Within r2SCAN, from the optical spectrum, L21 Mn2CoAl is found to have a Drude plasma energy ħω_p of 5.67 eV. Within r²SCAN, Ca4ZrO6 (R-3c) is found to have an average sound velocity vm of 3.64 km/s, a maximum sound velocity over all directions of 8.36 km/s, a lowest elastic wave velocity along any direction of 2.44 km/s, a Zac (polycrystalline) of 24.2 MRayl and a κ_min (Cahill, 300 K) of 1.08 W/(m·K). ZnSc2O2 (I4/mmm) was studied in isotropic Eliashberg theory in r2SCAN, where its isotropic Eliashberg Tc equals 0.0 K. The (103) surface of BaAuZn2Ge (I4mm) was studied in r²SCAN, where its surface energy equals 0.69 J/m2. Measurements on NaSrAs (P-62m) find a volume of 27.04 Å³/atom (diffraction). Within r²SCAN, NaSrAs (P-62m) is found to have an average volume per atom of 27.1 Å^3/atom. CaFe2O4 (Pnma) was studied in r2SCAN+U, where its elastic shear modulus equals 96 GPa and its Young's modulus of elasticity equals 245 GPa. ZnAlON (Pmc21) was studied in HSE06+D3, where its magnetic moment equals 0.00 Bohr magnetons per atom. Measurements on BeO (bromellite, P63mc) find a highest zone-centre phonon of 1097 cm⁻¹ (Raman). BeO (F-43m) was studied in r²SCAN (remark: without LO-TO splitting), where its highest-frequency Γ mode without LO–TO splitting equals 722 cm⁻¹. Y3MoO6 (R-3) was studied in HSE, where its phonon mean free path at 50% cumulative lattice thermal conductivity at 300 K (BTE, HSE06) equals 108.4 nm and its fractional four-phonon scattering rate Γ4/Γ_tot of heat-carrying phonons at 300 K from the HSE06 Boltzmann transport equation (BTE) equals 2.0 %. HfTi5C5 (C2/m) was studied in phonons alone in r2SCAN, at 300 K, where its mean free path of conduction electrons at 300 K with the r2SCAN meta-GGA equals 6.7 nm. Within r²SCAN, a (10-10)-oriented surface of RhPd2Be3 (P-3m1) is found to have a surface energy of 2.37 J/m2. Sc3AsS2 (P-3m1) was studied in r²SCAN, where its ρ equals 4.07 g cm⁻³, its decomposition energy (negative if stable) equals 14 meV atom⁻¹ and its density of states at the Fermi level equals 0.45 per eV per atom.